Simulation summary

Compound & Symmetry & Case & experimental value & Functional & Remark & Result \\
\hline
MnPt7Si2 & I4/mmm & (100) surface, 7.9 Å film & - & HSE06 & not the ground state; doubtful: it includes the strain energy of another functional's geometry & surface formation energy 1.91 J/m² \\
ScBiSe & P4/nmm & (110) surface, 10.8 Å film & - & HSE06 & - & density of states within about 0.2 eV of the Fermi energy 0.390 states/eV per atom \\
tetragonal RaCd2P2 (radium cadmium phosphide) & I4/mmm & Vac_P^0, 25-atom host supercell & - & MS-PBEl & doubtful: the moment doesn't fit the electron count, so bands are partly filled on this k-mesh & calculated largest gap near EF 0.853 eV; calculated E_LUMO − E_HOMO 0.000 eV \\
trigonal LaPbSbO6 & P312 & H_i^0, 27-atom host supercell & - & PBEsol & - & total magnetic moment per cell 0.926 μ_B; maximum atom-resolved spin moment 0.172 μ_B \\
monoclinic SrC2 (strontium carbide) & C2/m & - & SrC2 (I4/mmm): volume 19.09 Å³/atom (diffraction) & PBEsol & - & volume 18.8 Å³/atom \\
rhombohedral Sc2PAs & R-3m & Vac_As^0, 28-atom host supercell & - & HISS & - & density of states within about 0.4 eV of the Fermi energy 0.151 states/eV per atom \\
orthorhombic Ga7AlP6As2 & Cmm2 & Sn_As, 1 out of 4 & - & HSE06 & doubtful: the run may have ended in a false, metastable or unconverged electronic or spin state & calculated largest gap near EF 0.477 eV \\
Zr2PdAl3 & P63/mmc & Li substituting for Pd, 1 in 6 & - & r²SCAN & - & density of states within about 0.4 eV of the Fermi energy 0.799 states/eV per atom \\
tetragonal Pd-Cu compound Pd8Cu & I4/mmm & - & - & r²SCAN+SOC & - & density of states within about 0.2 eV of the Fermi energy 1.482 states/eV per atom \\
(010)-oriented monoclinic Li3SbO4 surface & P2/c & thickness t = 12.2 Å & - & rSCAN & - & valence band maximum below the vacuum level 6.64 eV \\
tetragonal Sc2CoAl4Ge2 (scandium cobalt aluminum germanide) & I4/mmm & (100)-oriented surface, thickness t = 6.0 Å & - & HSE06 & doubtful: it includes the strain energy of another functional's geometry & surface formation energy 1.54 J/m² \\
Ba3As2Bi & P-62m & - & - & PBEsol & - & G_VRH 14.53 GPa; VRH Young's modulus 38.06 GPa; elastic stiffness constant C11 52.59 GPa; elastic stiffness constant C12 29.57 GPa; elastic stiffness constant C13 21.38 GPa; elastic stiffness constant C33 51.19 GPa \\
rhombohedral CdZn4S2Se3 & R3m & - & - & HSE06 & - & lattice constant a 4.015 Å; length of lattice vector c 49.31 Å; calculated density 4.884 g cm⁻³; average nearest-neighbor distance ⟨dNN⟩ 2.416 Å; minimum nearest-neighbour distance 2.339 Å \\
monoclinic CaPd2P2 (calcium palladium phosphide) & P2/m & B_i^0, 30-atom host supercell & - & r²SCAN & - & density of states within about 0.4 eV of the Fermi energy 0.300 states/eV per atom \\
ScRuPtSn & I-4m2 & - & - & PET-OMat-S (machine-learned potential) & - & G_VRH 73.24 GPa; VRH Young's modulus 190.5 GPa; elastic stiffness constant C11 235.2 GPa; elastic stiffness constant C12 118.5 GPa; elastic stiffness constant C13 125.3 GPa; elastic stiffness constant C33 223.8 GPa \\
(0001)-oriented trigonal Ni-Cu compound NiCu2 surface & P-3m1 & thickness t = 12.2 Å & - & LDA & doubtful: it includes the strain energy of another functional's geometry & surface formation energy 1.88 J/m² \\
monoclinic HfTa2Te6 (hafnium tantalum telluride) & C2/m & - & - & LDA & doubtful: it includes the strain energy of another functional's geometry & heat of formation -0.46 eV per atom \\
orthorhombic Mg3V2O8 (magnesium vanadium oxide) & Cmce & Pt_V, 1 out of 4 & - & PBEsol+SOC & - & total magnetic moment per cell 0.970 μ_B; maximum atom-resolved spin moment 0.401 μ_B; highest atom-resolved orbital moment mL in absolute value 0.219 μ_B \\
Ti3NTe & Cmcm & neutral H interstitial, 30-atom cell, from the pure elements & - & vdW-DF & doubtful: it includes the strain energy of another functional's geometry & formation enthalpy -0.26 eV \\
monoclinic TaTiSi3C5 & Cm & - & - & r²SCAN & - & volume 11.6 Å³/atom \\
SnHfSe3 & P-1 & Ta substituting for Hf, 1 in 6 & - & rVV10 & - & lattice constant a 3.867 Å; lattice parameter b 7.494 Å; length of lattice vector c 9.492 Å; average distance from the dopant site to its 6 nearest neighbors 2.659 Å; relative change in volume per atom -1.189 % \\
langasite-type Ca3Ga3Si2TaO14 & - & Cl_O (next to 1 Ga and 1 Si), 1 out of 28 & - & optB86b-vdW & - & calculated largest gap near EF 3.819 eV; calculated E_LUMO − E_HOMO 0.000 eV \\
(100)-oriented monoclinic Y5CS5 surface & C2/m & thickness t = 11.5 Å & - & HSE06 & - & density of states within about 0.2 eV of the Fermi energy 0.182 states/eV per atom \\
(100)-oriented tetragonal LaRhNiSnAs surface & P4/nmm & thickness t = 6.4 Å & - & HSEsol & - & calculated band gap 0.00 eV \\
rhombohedral Y3Sc4N7 (yttrium scandium nitride) & R-3m & Y_Sc^0 (site 1 of 2), 42-atom host supercell & - & r²SCAN+D3(BJ) & - & calculated largest gap near EF 0.316 eV; calculated E_LUMO − E_HOMO 0.316 eV \\
orthorhombic Zr-Ru-Rh compound Zr4RuRh3 & Amm2 & - & - & r²SCAN & - & volume 17.9 Å³/atom \\
orthorhombic BaCu2P4 (barium copper phosphide) & Fddd & (010)-oriented surface, thickness t = 12.6 Å & - & HSE12s & doubtful: it includes the strain energy of another functional's geometry & surface formation energy 0.72 J/m² \\
cubic La-Sc-Ni compound LaScNi4 & F-43m & Ta_Sc, 1 out of 4 & - & MACE-MPA-0 (machine-learned potential) & - & substitution energy E_sub 1.82 eV \\
CsCu4Se3 & P4/mmm & neutral Cs vacancy, 32-atom cell, from the pure elements & - & PBEsol & - & formation enthalpy 2.24 eV \\
monoclinic TaNbAsP & Cm & - & - & r²SCAN & - & volume 16.7 Å³/atom \\
monoclinic Mg3HfTi2N6 (magnesium hafnium titanium nitride) & C2/m & - & - & PBEsol & - & bulk elastic modulus 208 GPa \\
Ba2Zn4Ga3Si & P-4m2 & neutral Ga vacancy (5-fold site), 30-atom cell & - & BEEF-vdW & - & density of states within about 0.4 eV of the Fermi energy 0.455 states/eV per atom \\